Calculated properties

At the DFT-r2SCAN level, Be₃MoN₄ (Pmn2₁) shows a calculated bandgap of 2.8 eV.
According to DFT-r2SCAN, ScCu₂Si₂ (I4/mmm) has a calculated bandgap of 0.0 eV.
According to DFT-HSE06, GeRe2O6 (Pbcn) has a calculated bandgap of 1.6 eV.
According to DFT-r2SCAN, Sc₂TaMnC₄ (P6₃/mmc) has a calculated bandgap of 0.0 eV.
At the r²SCAN+rVV10 level, Hg3Zn5Se8 (P-4) shows a calculated bandgap of 0.8 eV.
At the DFT-HSE06 level, RhIr₃S₆ (R3) shows a calculated bandgap of 1.8 eV.
At the DFT-HSE06 level, MoB₂O₆ (C2) shows a calculated bandgap of 5.9 eV.
At the GW (G₀W₀@r²SCAN) level, TlGeS (P3̄m1) (start: r²SCAN) shows a calculated bandgap of 0.7 eV.
At the an optimally tuned hybrid with spin-orbit coupling level, InGeS3 (P-31m) shows a calculated bandgap of 2.2 eV.
At the DD-RSH-CAM with spin-orbit coupling level, K₃NaTa₄O₁₂ (Im3̄m) shows a calculated bandgap of 4.5 eV.
At the DFT-r2SCAN level, In₄S₃ (P2/m) shows a calculated bandgap of 1.1 eV.
According to DFT-r2SCAN, CuGa₃P₂S₂ (Pm) has a calculated bandgap of 0.5 eV.
At the DD-r²SCANH with spin-orbit coupling level, BeAl₂Se₄ (P4̄2m) shows a calculated bandgap of 3.7 eV.
According to DFT-HSE06, La₆O₆(O₂)₅ (C2/m) has a calculated bandgap of 1.2 eV.
At the r²SCAN+rVV10 level, SrZnSb₂ (Pnma) shows a calculated bandgap of 0.0 eV.
According to DFT-HSE06, Ag₃TaSe₄ (P4̄3m) has a calculated bandgap of 2.4 eV.
According to DFT-r2SCAN, MgTi₃Ta₂Mo₂C₈ (R3̄m) has a calculated bandgap of 0.0 eV.
According to DFT-r2SCAN, CoNiBe₆ (P4/mmm) has a calculated bandgap of 0.0 eV.
In experiments on InGaP2 (alloy, F-43m), the band gap is 1.9 eV (295 K). According to an optimally tuned hybrid with spin-orbit coupling, InGaP₂ (P3m1) has a calculated bandgap of 1.4 eV.
At the DFT-HSE06 level, trifluorosulfonium tetrafluoroborate (P2₁2₁2₁) shows a calculated bandgap of 7.8 eV.
At the DFT-HSE06 level, Na2InHf2O2N3 (R-3m) shows a calculated bandgap of 2.5 eV.
At the r²SCAN0 level, Cs₂Hf₃O₆(O₂) (P2₁/m) shows a calculated bandgap of 4.5 eV.
According to DFT-HSE06, MgAs₂P₂ (P4₁2₁2) has a calculated bandgap of 1.9 eV.
At the DFT-HSE06 level, silicon ditelluride (I4̄3m) shows a calculated bandgap of 2.3 eV.